crystal  symmetry  case  method  remark  result  experiment
tetragonal CsTl$_3$Cd$_2$Ti$_2$O$_8$  P$\bar{4}$  -  BEEF-vdW  -  theoretical band gap 2.5 eV  -
trigonal cesium lithium iridium bromide (Cs$_2$LiIrBr$_6$)  P$\bar{3}$m1  (11$\bar{2}$0)-oriented surface, t$_{film}$ = 7.4 Å  DFT-PBEsol  -  surface energy 0.1 J/m²  -
Cd2Hg2SSe3  Pm  neutral Cd vacancy (next to 1 S and 3 Se), 32-atom cell, from the pure elements  DFT (LDA)  doubtful: it includes the strain energy of another functional's geometry  defect formation energy 3.2 eV  -
LuAu3  Pmmn  (100) surface, 4.9 Å film  r2SCAN+rVV10  -  surface energy 1.2 J/m²  -
triclinic hafnium titanium nitride (HfTi$_5$N$_5$)  P$\bar{1}$  C-for-N substitution (C$_\text{N}$) (site 1 of 3), site fraction 1/15  DFT-r2SCAN  -  lattice constant a 4.330 Å; lattice constant b 5.266 Å; lattice constant c 6.043 Å; mean distance from the doped site to its 6 nearest neighbours 2.162 Å; change in volume per atom 0.480 %  -
orthorhombic calcium gold aluminum silicide (Ca$_2$Au$_3$Al$_4$Si$_2$)  Cmmm  (1 1 0)-oriented surface, t$_{film}$ = 4.1 Å  MS0  doubtful  density of states within about 0.2 eV of the Fermi level 0.355 states/eV per atom  -
tetragonal Ni-Ti compound NiTi  I4/mmm  -  DFT-r2SCAN  -  volume 13 Å³ per atom  NiTi (P21/m): volume 13.70 Å³/atom (diffraction)
triclinic indium gallium aluminum antimonide (In$_2$Ga$_2$Al$_3$Sb$_7$)  P1  neutral Ga antisite on the In site (Ga$_\text{In}$) (site 1 of 2), supercell of 28 atoms  DFT-HSE06  -  theoretical widest gap near the Fermi level 1.053 eV; theoretical gap between filled and empty levels 1.053 eV  -
ZrSeS  Imma  -  DFT-PBEsol  -  shear modulus (Hill average) 25.45 GPa; Young's modulus (Hill average) 62.96 GPa; energy of mixing from ZrS2 and ZrSe2 in the Fd-3m structure 0.363 meV/atom; Poisson's ratio (Hill average) 0.237; longitudinal speed of sound in a polycrystal 3.959 km/s; transverse speed of sound in a polycrystal 2.324 km/s  -
Fe2Co2Ni5Au3  Cm  -  EAM (force field)  -  shear modulus (Hill average) 41.84 GPa; Young's modulus (Hill average) 114.3 GPa; highest zone-centre vibration of the computed cell 249.2 cm⁻¹; energy of mixing from FeCoNi4 and FeCoAu4 in the Amm2 structure -5.360 meV/atom; Poisson's ratio (Hill average) 0.366; longitudinal speed of sound in a polycrystal 4.012 km/s  -
TaTi2C2Si  P-3m1  neutral N interstitial, 48-atom cell, from the pure elements  PET-OMat-S (machine-learned potential)  -  defect formation energy -0.7 eV  -
(1 0 1) rutile magnesium fluoride surface  -  t$_{film}$ = 12.8 Å  DFT-HSE06  -  electron affinity 1.7 eV  -
orthorhombic CN  Pnnm  -  DFT-r2SCAN  -  volume 6 Å³ per atom  -
Y-Cu-Ga compound Y$_2$CuGa  -  (110) film, roughly 7 Å in thickness, outermost Ga sites occupied by In  DFT-r2SCAN  doubtful  density of states within about 0.2 eV of the Fermi level 0.552 states/eV per atom  -
monoclinic Ta$_3$Si$_5$C$_8$  Pm  neutral C monovacancy (V$_\text{C}$) (site 8 of 8), 32-atom supercell, referenced to the pure elements  DFT-HSE06  doubtful: it includes the strain energy of another functional's geometry  defect formation energy 0.9 eV  -
triclinic CaGe$_2$O$_5$  P$\bar{1}$  Cu-for-Ge substitution (Cu$_\text{Ge}$) (site 3 of 3), site fraction 1/8  DFT-r2SCAN  -  net spin moment of the cell 3 μB; largest spin moment on one atom 1.010 μB  -
tetragonal palladium indium oxide (Pd$_2$InO$_4$)  I4$_1$/a  neutral H interstitial (H$_\text{i}$), supercell of 28 atoms  mBEEF  -  density of states within about 0.4 eV of the Fermi level 0.161 states/eV per atom  -
rhombohedral calcium palladium silicide (Ca$_2$Pd$_3$Si)  R$\bar{3}$m  -  MACE-MPA-0 (machine-learned potential)  -  shear modulus (Hill average) 41.68 GPa; Young's modulus (Hill average) 109.2 GPa; elastic constant C11 160.4 GPa; elastic constant C12 57.50 GPa; elastic constant C13 61.60 GPa; elastic constant C33 180.9 GPa  -
(1 0 0) tetragonal In$_2$Ga$_2$BAs$_5$ surface  I$\bar{4}$m2  t$_{film}$ = 7.9 Å  r2SCAN+D3(BJ)  -  theoretical band gap 0.3 eV  -
orthorhombic vanadium titanium oxide (V$_2$TiO$_5$)  Cmcm  (0 0 1)-oriented surface, t$_{film}$ = 14.6 Å  DFT-PBEsol  doubtful: the result may have an error that comes from the set-up or the analysis  largest spin moment on one atom 1.456 μB  -
TiNb2Ga2  P4/mbm  Ta substituting for Ti, 1 in 6  r2SCAN+SOC  -  density of states within about 0.4 eV of the Fermi level 0.666 states/eV per atom  -
Ti-Pd-Ag compound Ti$_2$Pd$_2$Ag  -  (100) film, film thickness ~15 Å, plane indexed on the ordered lattice  PBEsol+DMFT  -  largest lasting moment of a d shell in the paramagnet 0.753 μB; largest instantaneous moment of a d shell 1.805 μB; mass enhancement of the quasiparticles 1.370  -
monoclinic W$_4$Se$_7$S  Cm  -  GFN1-xTB (tight binding)  -  hole mass (harmonic mean over directions) 1.174 m_e  -
monoclinic Co-Ag-Cu compound Co$_3$AgCu$_2$  Pm  -  DFT-PBEsol  -  net moment 0.8 μB per atom  -